DFT results

15R-ZnS / Stillinger-Weber (force field) / volume per atom 20 Å^3/atom; vs measured: volume 19.85 Å³/atom (15-layer polytype, diffraction)
Y₂SiGeO₇ in #8 / r2SCAN meta-GGA / volume per atom 14 Å^3/atom
thiospinel MnCr₂S₄ / GGA-PBE (remark: not the ground state) / volume per atom 19 Å^3/atom; vs measured: volume 18.45 Å³/atom (diffraction)
In2PAs in P-4m2 / GGA-PBE / volume per atom 28 Å^3/atom